DFT results

With HSE06@PBE, we obtain for BaSr₂P₂O₈ (space group R3̄m, no. 166) (+1.5% biaxial strain parallel to (0001)) a theoretical E_g^dir of 7.082 eV. Calculations on rhombohedral antimony triselenide with PBE+D3 yield a V/N of 27 Å³ per atom. Measurements on Sb2Se3 (Pnma) find a volume of 27.09 Å³/atom (diffraction). Calculations on AgPd₆AuSn₄ (space group P3̄m1, no. 164) with PBE yield a bulk modulus of 117 GPa. Calculations on NbFeSb (niobium iron antimonide) (space group F4̄3m, no. 216) with WC yield a formation energy of -0.4 eV per atom. With PBEsol, we obtain for marcasite-type ruthenium diphosphide (space group Pnnm, no. 58) a Voigt–Reuss–Hill shear modulus of 147.7 GPa, a polycrystalline Young's modulus (Hill) of 358.4 GPa, a Poisson's ratio ν_H in the Hill approximation of 0.213, a v_L (polycrystal) of 8.010 km s⁻¹ and a transverse wave speed c_T in a polycrystalline solid of 4.835 km s⁻¹. Calculations on Cd₂SSe (space group I2₁2₁2₁, no. 24) with PBEsol yield a V/N of 26 Å³ per atom. Calculations on GeSiO₄ (space group Cmmm, no. 65) with HSEsol yield a theoretical E_g^dir of 5.050 eV. With PBE, we obtain for ZrWGe₂Si₂ (space group Amm2, no. 38) a V/N of 16 Å³ per atom. Calculations on Sn₃Sb₂Te₆ (space group C2/m, no. 12) (+0.5% biaxial strain parallel to (010)) with PET-OMAD-S (machine-learned potential) yield a strain energy per atom of 0.466 meV per atom and a mean in-plane stress σ_∥ (positive = tensile) of 0.471 GPa. With PET-OMat-S (machine-learned potential), we obtain for Ti₇CN₆ (space group R3̄m, no. 166) (+2.4% [0001] uniaxial strain) a V/N of 10 Å³ per atom. With PBE, we obtain for CuCrAsCl (space group R3m, no. 160) (constrained to the CuCrAsBr lattice) a mean nearest-neighbour (NN) spacing of 2.426 Å and a mean distance d_avg of the 6 nearest atoms from the Cl site of 2.732 Å. With PBE, we obtain for CdGe₂I₆ (space group P3̄m1, no. 164) a theoretical E_g^dir of 2.059 eV. Calculations on HfSn3O8 (space group Pm) with PBEsol yield a mean distance d_avg of the 5 nearest atoms from the Sn site of 2.062 Å. Calculations on MoCo (space group R-3m) (-0.75% biaxial strain in the (0001) plane) with PBE yield an a of 2.653 Å, a c lattice constant of 13.03 Å, a crystallographic density D_x of 9.710 g/cc, a mean nearest-neighbour (NN) spacing of 2.653 Å, a d_min(Mo–first shell) of 2.653 Å and a maximum first-shell bond length around molybdenum of 2.658 Å. Calculations on TaNbWC₃ (space group P3m1, no. 156) with PET-OMat-S (machine-learned potential) yield a formation energy of -0.3 eV per atom. Calculations on Ca₂Mg₂HfScGe₄ (space group Amm2, no. 38) (+1.6% biaxial strain parallel to (001)) with PBEsol yield a V/N of 21 Å³ per atom. Calculations on SrIr2 (space group Fd-3m) with r²SCAN yield a density of states within about 0.2 eV of the Fermi energy of 0.960 states/eV per atom. With PBE, we obtain for In2GaAl2P5 (space group Cm) (-2% biaxial strain in the (001) plane) a maximum first-shell bond length around aluminum of 2.395 Å and a relative change in the (001) interplanar spacing of 1.607 %. With SevenNet-l3i5 (machine-learned potential), we obtain for ScGa₃N₄ (space group Pm3̄m, no. 221) a lowest zone-centre optic mode frequency (negative when imaginary) of -32.17 cm^-1. With PBE, we obtain for Pt2Si (space group P-62m) a V/N of 15 Å³ per atom. In experiments on Pt2Si (I4/mmm), the volume is 15.49 Å³/atom (diffraction). Calculations on InGa₂N₃ (space group I4̄m2, no. 119) ([001] axis strained by +2%, remaining dimensions unchanged) with GFN1-xTB (tight binding) yield a strain energy per atom of 2.287 meV per atom and a longitudinal stress in uniaxial tension (+) or compression (−) of 2.551 GPa. With MACE-MPA-0 (machine-learned potential), we obtain for Zr2SiGe (space group Pmmm) a Voigt–Reuss–Hill shear modulus of 44.41 GPa and a polycrystalline Young's modulus (Hill) of 119.1 GPa. With BLYP, we obtain for CaMnO₂ (space group I4₁/amd, no. 141) a magnetic moment of 0.0 Bohr magnetons per atom. Calculations on AgTe (space group P63mc) with SCAN yield a theoretical band gap of 0.0 eV. When AgTe (orthorhombic, Pnma) is measured, the band gap is 0.73 eV.